Simulation summary

At the rev-vdW-DF2 level, ordered MoS0.5Se0.75Te0.75 (space group Pm, No. 6) shows a near-Fermi-level density of states (DOS, window half-width ≈ 0.4 eV) of 0.366 states/eV per atom. At the vdW-DF level, a lithium arsenide(110) slab (space group Fm-3m, No. 225) (15.2 Å film) shows an E_vac − E_CBM of 2.6 eV. According to DFT-PBEsol, a CrTiN2(110) slab (space group P4/mmm, No. 123) (4.2 Å film) has a surface energy σ of 1.3 J/m². At the SevenNet-l3i5 (machine-learned potential) level, a neutral Zr interstitial in ZrPCl (space group P3m1) (under +0.8% of biaxial strain in the (0001) plane, 27-atom cell, from the pure elements) (remark: doubtful: it includes the strain energy of another functional's geometry) shows a ΔE_f of -2.2 eV. At the optB86b-vdW level, the (100) surface of TiSiO4 (space group Pmn21) (8.5 Å film) shows an E_vac − E_CBM of 4.3 eV. According to SCAN, Ge5C (space group P3m1, No. 156) has a near-Fermi-level density of states (DOS, window half-width ≈ 0.4 eV) of 0.095 states/eV per atom. At the DFT-PBE level, a MoSi2-type ZnTi2(110) slab (4.3 Å film) shows a surface energy σ of 1.8 J/m². At the DFT-PBEsol level, a VTa2Si6(001) slab (space group C222, No. 21) (19.4 Å film) shows a surface energy σ of 2.6 J/m². At the DFT (LDA) level, a neutral tin interstitial (Sn(i)) in SnSi2Ge3 (space group Cm, No. 8) (36-atom cell, from the pure elements) (remark: doubtful: it includes the strain energy of another functional's geometry) shows a ΔE_f of 2.3 eV. At the hybrid DFT (HSE06) level, a sheet of SnPtSSe3 (space group Pm) (2 layers) shows a computed minimum vertical band gap of 1.677 eV. At the SevenNet-l3i5 (machine-learned potential) level, Al3PAs2 (space group P3m1) shows a formation energy per atom of -0.5 eV/atom. According to MACE-MPA-0+D3(BJ) (machine-learned potential), gallium arsenide has an average volume per atom of 23 Å³/atom. When it is measured, the volume is 22.59 Å³/atom (diffraction).